B3LYP gives BaNd2O10Ti3 in No. 11 (remark: it relaxed far from the starting structure) an electronic permittivity of 4.49.

HSEsol predicts that chalcopyrite cadmium tin phosphide has an electronic permittivity of 9.85. In the lab, it shows an electronic permittivity of 10 (chalcopyrite).

r2SCAN+rVV10 with independent particles and HSE06's gap gives B1 rubidium bromide (structure relaxed with r2SCAN+rVV10) an electronic permittivity of 2.56. Measurements on it find an electronic permittivity of 2.33 (rock-salt, square of optical refractive index).

HSE06+D3 gives fluorite cadmium fluoride in No. 225 an electronic permittivity of 2.51. In the lab, it shows an electronic permittivity of 2.4 (fluorite).

r2SCAN0 gives strontium thiogallate (SrGa2S4) in No. 70 an electronic permittivity of 4.50.

RPBE predicts that CaSnSiO5 in C2/c has an electronic permittivity of 3.45.

HSE06+D3 predicts that tetragonal BaO2 in I4/mmm has an electronic permittivity of 3.27.

r²SCAN gives zincospiroffite (O8Te3Zn2) an electronic permittivity of 4.04.

r2SCAN+D3 predicts that rock-salt calcium sulfide in No. 225 has an electronic permittivity of 4.62.

PBEsol predicts that Ruddlesden-Popper strontium orthotitanate has an electronic permittivity of 5.03. In experiments on it, the electronic permittivity is 4.5 (powder, infrared reflectivity fit).

HSE06+D3 predicts that strontium azide (Sr(N3)2) in No. 70 has an electronic permittivity of 2.81.

r2SCANh predicts that bismuthinite (bismuth(III) sulfide) has an electronic permittivity of 10.2. When it is measured, the electronic permittivity is 10.9 (orthorhombic).

B3LYP predicts that geikielite (magnesium titanate) has an electronic permittivity of 4.11.

r2SCAN0 predicts that columbite magnesium niobate has an electronic permittivity of 4.10.

HSE06 predicts that siderite (iron carbonate) (at the r2SCAN-D3 optimized geometry) (remark: on the structure from r²SCAN+D3) has an electronic permittivity of 3.24.

revPBE predicts that ceria (cerium dioxide) has an electronic permittivity of 7.94. As measured, CeO2 (Fm-3m) has an electronic permittivity of 5.31 (fluorite).

HSE06 predicts that wulfenite (lead molybdate) in No. 88 has an electronic permittivity of 4.49.

LDA gives double perovskite lanthanum magnesium titanate an electronic permittivity of 5.28.

PBE0 predicts that YAG (YAG) in No. 230 has an electronic permittivity of 3.29. Experiment gives Y3Al5O12 (Ia-3d) an electronic permittivity of 3.5 (garnet).

RPBE predicts that langasite-type STGS has an electronic permittivity of 3.39.

r2SCAN+D3 predicts that chalcopyrite cadmium silicon arsenide in No. 122 has an electronic permittivity of 11.2. As measured, it has an electronic permittivity of 11.6 (in the basal plane).

BLYP predicts that potassium dimolybdate (K2Mo2O7) in No. 2 has an electronic permittivity of 3.06.

HSE06 predicts that barium nickel fluoride (BaNiF4) in No. 36 (r2SCAN+U relaxed structure) (remark: on the structure from r²SCAN+U) has an electronic permittivity of 2.39.

BLYP predicts that wurtzite ZnS in P63mc has an electronic permittivity of 5.90. Experiment gives ZnS (phase not stated) an electronic permittivity of 5.1 (from n squared).